Calculated properties

1. AcSBr (P21/c, monoclinic): HSE06 computed lowest direct bandgap 4.21 eV, bandgap calculated with spin–orbit coupling (SOC) 4.13 eV, computed direct gap E_g,dir with spin-orbit coupling included 4.18 eV
2. PbGe2O6 (P-31m, trigonal): HSE06 computed lowest direct bandgap 1.74 eV, bandgap calculated with spin–orbit coupling (SOC) 1.68 eV, computed direct gap E_g,dir with spin-orbit coupling included 1.77 eV
3. TiMoF6 (C2/m, monoclinic): HSE06 computed lowest direct bandgap 3.08 eV
4. MnZr(AsO4)2 (I-4m2, tetragonal): HSE06 computed lowest direct bandgap 4.30 eV
5. RbNaSn2Br6 (R3, rhombohedral): HSE06 computed lowest direct bandgap 2.34 eV, bandgap calculated with spin–orbit coupling (SOC) 2.02 eV, computed direct gap E_g,dir with spin-orbit coupling included 2.06 eV
6. cubic CsSnI3 (Pm-3m, cubic): HSE06 computed lowest direct bandgap 0.49 eV, bandgap calculated with spin–orbit coupling (SOC) 0.06 eV, computed direct gap E_g,dir with spin-orbit coupling included 0.06 eV
7. KYC8O8 (P4/mcc, tetragonal): HSE06 computed lowest direct bandgap 3.81 eV, bandgap calculated with spin–orbit coupling (SOC) 3.71 eV
8. TiV3O8 (P1): r2SCAN+U computed lowest direct bandgap 0.88 eV
9. KInSb (C2/m, monoclinic): HSE06 computed lowest direct bandgap 0.85 eV, bandgap calculated with spin–orbit coupling (SOC) 0.52 eV, computed direct gap E_g,dir with spin-orbit coupling included 0.75 eV
10. HgPd4F12 (I4/mmm, tetragonal): HSE06 computed lowest direct bandgap 0.40 eV
11. Rb3Cm(PO4)2 (P-3m1, trigonal): HSE06 computed lowest direct bandgap 6.17 eV, bandgap calculated with spin–orbit coupling (SOC) 5.51 eV
12. TaIrSn (F-43m): HSE06 computed lowest direct bandgap 2.33 eV, bandgap calculated with spin–orbit coupling (SOC) 1.54 eV, computed direct gap E_g,dir with spin-orbit coupling included 2.34 eV [measured: smallest direct gap 2.4 eV (powder, diffuse reflectance), optical gap 2.4 eV (diffuse reflectance)]